With LAK, we obtain for C1 Hf1 V2 in Cmmm (on the lattice of HfTi2C) (remark: doubtful: the cells may be in different spin or electronic states, so their differences needn't come from the stated change) an average DOS within approximately ±0.2 eV of the Fermi level of 0.679 states/eV per atom and an average band velocity magnitude at E<sub>F</sub> of 2.827 10⁵ m/s.

Calculations on B8 Lu1 Sc3 in P6/mmm with HISS yield an average DOS within approximately ±0.4 eV of the Fermi level of 0.208 states/eV per atom, a G<sub>Hill</sub> of 217.4 GPa, a Young's modulus (Voigt–Reuss–Hill average) of 480.6 GPa, a C<sub>11</sub> of 537.3 GPa, a C<sub>12</sub> of 49.59 GPa and a C<sub>13</sub> of 58.92 GPa.

Calculations on Hg1 Pb1 Se2 in P-4m2 with HSE06 yield a mean atomic volume of 34.6 A^3/atom.

With r2SCAN, we obtain for Ge1 Si4 Sn1 in P3m1 (-0.8% uniaxial strain along [0001]) a wavenumber of the lowest-lying optical phonon at the Brillouin zone centre (negative if imaginary) of 42.19 cm^-1.

With LDA, we obtain for As4 Ca1 Mg5 in P-3m1 (remark: doubtful) a static relative permittivity of 18.9.

With HISS, we obtain for AgAl3 in P2/c a calculated E<sub>gap</sub> of 0.00 eV.

With RPA@r²SCAN, we obtain for K1 Nb1 O2 in R3m a formation energy per atom of -2.26 eV/atom.

Calculations on Ge2 Ti3 Zr1 in I4mm with PBEsol yield a wavenumber of the lowest-lying optical phonon at the Brillouin zone centre (negative if imaginary) of 115.1 cm^-1, an ab-plane electron-phonon resistivity at room temperature of 36.94 μΩ·cm, a phonon-induced electrical resistivity in the c direction at room temperature of 46.61 μΩ·cm, a λ of 0.537 and a mean free path of electrons at room temperature of 3.241 nm.

With BEEF-vdW, we obtain for SrCaAuSb in F-43m a C<sub>44</sub> of 15.17 GPa, a Poisson's ratio (Voigt–Reuss–Hill average) of 0.260, a longitudinal sound speed in the polycrystalline material of 3.246 km s⁻¹, a polycrystalline transverse sound velocity of 1.850 km s⁻¹ and a θ<sub>D</sub>^el of 197.7 K.

Calculations on As2 Ca1 In2 in R-3m with HSE06 yield a calculated min. direct gap of 0.370 eV.

Calculations on Mo1 S3 Ta1 Te1 in P3m1 with rVV10 (remark: doubtful) yield an average DOS within approximately ±0.2 eV of the Fermi level of 0.550 states/eV per atom.

With HSE06, we obtain for Pt3S2O2Te2 in Cm (remark: doubtful: it relaxed to a cell whose proportions differ from the given one's by over 8%) a formation energy per atom of -0.26 eV/atom.

Calculations on Al3 N7 Sc4 in R3m with PBEsol yield a calculated E<sub>gap</sub> of 0.25 eV.

With HSE06, we obtain for Al4 La1 Nb2 in I4/mmm a formation energy per atom of -0.44 eV/atom.

Calculations on Ru1 Ta1 V1 W1 in P4mm (-4.5% uniaxial strain along [110], other dimensions held) with PBEsol yield a wavenumber of the lowest-lying optical phonon at the Brillouin zone centre (negative if imaginary) of 120.9 cm^-1.

With PBEsol, we obtain for Ni2 Si2 Ta1 in I4/mmm a formation energy per atom of -0.58 eV/atom.

With PBEsol, we obtain for Na2TeO3 in P321 a harmonic mean of the directional hole effective masses of 4.017 m_0.

With RS-DDH, we obtain for S2 Sc1 in C2/m a calculated E<sub>gap</sub> of 2.31 eV.

With HSE06, we obtain for η-Ti<sub>3</sub>N<sub>2</sub> (at 10 GPa) an average DOS within approximately ±0.2 eV of the Fermi level of 0.244 states/eV per atom.

With LDA+SOC, we obtain for Ca2GeSiN4 in I-4 a calculated E<sub>gap</sub> of 3.69 eV.

With PBEsol, we obtain for chalcopyrite CuBSe2 in I-42d a C<sub>33</sub> of 139.7 GPa, a C<sub>44</sub> of 66.14 GPa, a Poisson's ratio (Voigt–Reuss–Hill average) of 0.279, a longitudinal sound speed in the polycrystalline material of 5.424 km s⁻¹, a polycrystalline transverse sound velocity of 3.005 km s⁻¹ and a θ<sub>D</sub>^el of 390.6 K.

With r2SCAN, we obtain for Se3 V2 in R-3c (remark: not the ground state; doubtful; without LO-TO splitting) a highest optical phonon frequency at Γ of 306 cm^-1.

Calculations on thortveitite-type scandium digermanate in C2/m (-1.5% biaxial strain in the (100) plane) with r2SCAN yield a mean atomic volume of 12.3 A^3/atom.

Calculations on C2 Si1 Ti1 in Pmn2<sub>1</sub> with HSE06 yield a calculated min. direct gap of 1.972 eV and a harmonic mean of the directional hole effective masses of 1.246 m_0.

Calculations on Al2 In1 N3 in P3m1 (-3% uniaxial strain along [0001]) with r2SCAN yield a cell length a of 3.249 Å, a c-axis lattice parameter of 7.784 Å, a crystallographic density D<sub>x</sub> of 4.921 g/cm³, a mean nearest-neighbor separation of 1.898 Å, a smallest first-neighbour distance of aluminum of 1.828 Å and a maximum first-shell bond length around aluminum of 1.955 Å.

Calculations on YPd3P in I4mm with PBEsol yield a formation energy per atom of -0.92 eV/atom.

With LDA, we obtain for Al2 Fe1 Mo3 in P3m1 (remark: not the ground state; doubtful: it includes the strain energy of another functional's geometry) a formation energy per atom of -0.06 eV/atom.

Calculations on SrLa2Hg3 in P4/mmm with LDA yield an average DOS within approximately ±0.2 eV of the Fermi level of 0.982 states/eV per atom.

Calculations on Ga1 In4 N2 Sb3 in R3m with HSE12s yield a calculated E<sub>gap</sub> of 0.00 eV.

With PBEsol, we obtain for K2LiAs in R3m a G<sub>Hill</sub> of 7.54 GPa, a Young's modulus (Voigt–Reuss–Hill average) of 18.01 GPa, a C<sub>11</sub> of 39.02 GPa, a C<sub>12</sub> of 12.02 GPa and a C<sub>13</sub> of 6.07 GPa.

Measurements on unstrained ZrO2 (monoclinic, P21/c) find a highest zone-centre phonon of 753 cm⁻¹ (powder, Raman spectroscopy). Calculations on zirconium(IV) oxide in C2/m (on the lattice of TiO2) with PBEsol (remark: without LO-TO splitting) yield a highest optical phonon frequency at Γ of 998 cm^-1.

Measurements on Mg0.5Zn0.5O (alloy) find a band gap of 4.5 eV (film). Calculations on Mg1 O2 Zn1 in R-3m with DD-RSH-CAM yield a calculated E<sub>gap</sub> of 6.23 eV.